Ti₄CN (space group I-4m2); GGA-PBEsol; E_f: -1.1 eV atom⁻¹
MoSn₂S₄Se₂ (space group C2/m); TM (remark: doubtful: it includes the strain energy of another functional's geometry); E_f: -0.5 eV atom⁻¹
AuAg₂Sn₃ (space group P6₃/mmc); GGA-PBEsol; density of electronic states g(E) within roughly 0.4 eV on either side of the Fermi level: 0.349 states/eV per atom
FeRhPtAu₅ (space group Pmm2); r²SCAN; longitudinal sound speed in the polycrystalline material: 3.592 km/s; polycrystalline transverse sound velocity: 1.452 km/s; elastic Debye temperature θD: 193.3 K
triiron boride (Fe₃B) (space group Pnma), under biaxial strain of -1% in the (010) plane; GGA-PBEsol; lattice constant a: 5.192 Å; cell length b: 6.583 Å; lattice parameter c: 4.277 Å; ρ: 8.103 g cm⁻³; avg. NN distance rNN: 2.036 Å; shortest Fe–neighbor distance in the first coordination shell: 2.025 Å [lab value: Fe3B (Pnma): a = 5.43, b = 6.66, c = 4.45 Å (polycrystal, X-ray and electron diffraction, on the paper's own axes); unstrained Fe3B (phase not stated): density 7.383 g/cm³ (X-ray)]
orthorhombic cesium lead tribromide; SOGGA11-X; theoretical Eg: 5.3 eV
Sr3TiFe2O9 (space group P4/mmm), +0.8% uniaxial strain along [110]; r²SCAN; total magnetic moment per atom: 0.5 Bohr magnetons per atom
C₇H₁₀O₅ (space group P1); GW (G₀W₀@r²SCAN); theoretical minimum direct band gap: 8.590 eV
GaSeS (space group P1); GGA-PBEsol (remark: doubtful); mean electronic dielectric constant ε∞: 8.804; static refractive index n(0) averaged over directions: 2.967
Sc₆TaO₁₂ (space group R-3); r²SCAN (remark: doubtful: it includes the strain energy of another functional's geometry); E_f: -3.6 eV atom⁻¹
La3Zn4Si2 (space group P-62m); PET-OMAD-S (machine-learned potential); bulk elastic modulus: 70 GPa
La₂PdZnAs₂O₂ (space group P-4m2); GGA-PBEsol; density of electronic states g(E) within roughly 0.2 eV on either side of the Fermi level: 0.440 states/eV per atom